Simulation summary

| compound | space group | system | method | cell volume per atom [Å³/atom] | measured |
|---|---|---|---|---|---|
| orthorhombic Ag7 In5 | Imm2, no. 44 | ε_[100] = +2.4%, uniaxial | PET-OMat-S (machine-learned potential) | 20.6 | - |
| rhombohedral Ag4 Ga1 Mn2 Si1 | R-3m, no. 166 | - | PET-OMat-S (machine-learned potential) | 16.4 | - |
| In3Te2S | I4/mmm | at 3 GPa | r2SCAN meta-GGA | 26.4 | - |
| trigonal As2 In3 P1 | P3m1, no. 156 | - | DFT (PBE) | 28.6 | - |
| trigonal Ga1 In1 Sb2 | P3m1, no. 156 | - | SevenNet-l3i5 (machine-learned potential) | 33.2 | - |
| Zr5TaC4 | P3m1 | - | r2SCAN+rVV10 | 15.3 | - |
| tetragonal Ba2 O6 Sn1 Ti1 | P4mm, no. 99 | ε_[110] = +3%, uniaxial | DFT (PBEsol) | 13.7 | - |
| rock-salt sodium fluoride | Fm-3m, no. 225 | - | DFT-LDA | 11.5 | volume 12.44 Å³/atom (303 K, diffraction) |
| ScAlN2 | C2/m | -1% uniaxial strain along [001] | DFT (PBE) | 10.0 | - |
| W3Nb | Cmmm | - | PW91 | 16.6 | - |
| rhombohedral Al1 In1 Mg1 O4 | R3m, no. 160 | -0.8% biaxial strain parallel to (0001) | DFT (PBEsol) | 11.1 | - |
| body-centered tetragonal elemental tin | I4/mmm, no. 139 | ε_[100] = -3.6%, uniaxial | AM05 | 26.0 | unstrained Sn (I4/mmm): volume 29.51 Å³/atom (diffraction) |
| rhombohedral Ba1 O6 Sr1 Zr2 | R3m, no. 160 | - | DFT (PBEsol) | 14.4 | - |
| orthorhombic Au1 O6 Ti2 Y1 | Pmn2₁, no. 31 | - | DFT (PBEsol) | 11.7 | - |
| monoclinic C1 N2 Nb1 W2 | Cm, no. 8 | +0.75% biaxial strain parallel to (001) | rev-vdW-DF2 | 10.6 | - |
| α-disodium disulfide | - | ε_[1-100] = -1%, uniaxial | DFT (PBE) | 22.7 | unstrained NaS (R-3m): volume 26.23 Å³/atom (diffraction) |
| Ti3Ta5C4 | P3m1 | -2% biaxial strain in the (0001) plane | DFT (PBE) | 13.2 | - |
| cubic Hf2 N4 Si1 | Fd-3m, no. 227 | +2% biaxial strain parallel to (111) | PET-MAD-S 1.6 (machine-learned potential) | 11.7 | - |
| monoclinic Fe1 Pd3 | C2/m, no. 12 | - | EAM (force field) | 14.0 | - |
| orthorhombic cuprous tetrachloroaluminate | Cmmm, no. 65 | 6 GPa | PBE+D3 | 18.3 | CuAlCl4 (Pna21) at ambient pressure: volume 25.06 Å³/atom (293 K, diffraction) |
| rhombohedral zinc silicon nitride | R3m, no. 160 | -2.4% biaxial strain parallel to (0001) | PET-MAD-S 1.6 (machine-learned potential) | 10.1 | - |
| orthorhombic silicon(IV) selenide | Ibam, no. 72 | - | r2SCAN+D3(BJ) | 27.9 | volume 28.28 Å³/atom (diffraction) |
| orthorhombic Pd1 Pt1 Si2 | Pmn2₁, no. 31 | -3% biaxial strain parallel to (001) | DFT (PBE) | 14.8 | - |
| tetragonal Co1 Ni4 Si10 | I4/mmm, no. 139 | -1% biaxial strain parallel to (001) | PET-OMat-S (machine-learned potential) | 13.1 | - |